Formula  Symmetry  Theory  V/N [A^3/atom]  experiment
Ti₄CrSb₂  I4/mcm  DFT (r2SCAN)  19.1  -
InCrBr₂Cl  P4/mmm  r2SCAN+U+rVV10  26.6  -
HfTaMoRh  F-43m  DFT (r2SCAN)  16.8  -
La₃BiPO  P2₁/m  r2SCAN+rVV10  29.7  -
K₃Np₂O₅F₂  Cmcm  r2SCAN+U  17.5  -
Pt₂Ag₃  R-3m  DFT (r2SCAN)  16.2  -
CuZn2F8  P-1  r2SCAN+rVV10  11.4  -
OsC₃O₃I₂  C2/m  r2SCAN+rVV10  21.4  -
Sr3Nb2MoO9  P-3m1  r2SCAN+U  13.2  -
HgTh₂N₂  I4/mmm  DFT (r2SCAN)  21.7  -
LiRh₂Be₂  P4/mbm  DFT (r2SCAN)  10.8  -
Ta₁₂Sn₃Bi  Pmmm  DFT (r2SCAN)  18.7  -
Rb₂KCeF₆  P2₁/c  r2SCAN+U  20.9  -
Fe2Rh2Pt5  Fmmm  DFT (r2SCAN)  14.4  -
K₂MnAuBr₆  I4/m  r2SCAN+U+rVV10  29.7  -
SrHgRuO5  P63/m  DFT (r2SCAN)  14.6  -
VRuRh  P6₃/mmc  DFT (r2SCAN)  13.5  -
La2Au3Ga4Sn  P-4m2  DFT (r2SCAN)  21.4  -
AuSCl  P-1  r2SCAN+rVV10  23.5  -
RbNaTl₂Br₈  I-4  r2SCAN+rVV10  34.0  -
La₂Ni₂Ga  C2/c  DFT (r2SCAN)  20.4  -
Sc₂RhPt  Fm-3m  DFT (r2SCAN)  17.1  -
TlH2PO3  Pna21  DFT (r2SCAN)  14.4  volume = 14.14 Å³/atom (150 K, diffraction)
RhHf₃S₆  R-3  DFT (r2SCAN)  19.6  -